At the RPBE level, clinopyroxene CaFeSi2O6 shows a calculated least direct gap of 0.18 eV. According to revPBE, Cs2CuCl4 in #62 has a formation energy of -1.4 eV per atom. At the BLYP level, inverse spinel NiFe2O4 in Imma (remark: without LO-TO splitting) shows a highest zone-center phonon of 574 cm⁻¹. Experimentally, NiFe2O4 (spinel, Fd-3m) has a highest zone-centre phonon of 700 cm⁻¹ (powder, Raman). At the revTPSS level, monoclinic CrCl3 shows a volume of 29 Å³ per atom. In experiments on CrCl3 (P3212), the volume is 22.60 Å³/atom (diffraction). At the r2SCANh level, CsCl-type CsBr shows a TO phonon at Γ of 69.4 cm⁻¹. Measurements on CsBr (Pm-3m) find a zone-centre TO phonon of 73 cm⁻¹ (CsCl type, infrared reflectivity oscillator fit). According to RPBE, SrGeO3 in #221 has a volume of 12 Å³ per atom. Measurements on SrGeO3 (C2/c) find a volume of 15.91 Å³/atom (293 K, diffraction). According to HSE06, Rh2S3 in Pbcn has a calculated least direct gap of 1.21 eV. Experiment gives it a band gap of 0.8 eV (orthorhombic, thermal gap). According to SCAN, L12 CrPt3 in #221 has a formation energy of -0.4 eV per atom. According to vdW-DF2, TiCl4 in #14 has a volume of 31 Å³ per atom. Experimentally, it has a volume of 29.62 Å³/atom (150 K, diffraction). At the r2SCAN+D3 level, CaV2O6 in #12 shows a static dielectric constant of 12. Experiment gives CaV2O6 (C2/m) a static permittivity of 10.2 (powder, microwave dielectric measurement). At the r2SCAN level, CaB3O3(OH)5·4H2O in #14 shows an isotropic shear modulus of 13.7 GPa, an isotropic Young's modulus of 35.6 GPa, an isotropic Poisson's ratio of 0.302, an elastic constant C11 of 56.0 GPa, an elastic constant C12 of 15.6 GPa and an elastic constant C13 of 20.7 GPa. At the PBE0 level, lawrencite (FeCl2) in #166 (remark: of the electrons alone, at long wavelengths) shows a refractive index of 1.71 and a birefringence of 0.254. Measurements on it find a refractive index of 1.567 (at 589 nm, 298 K).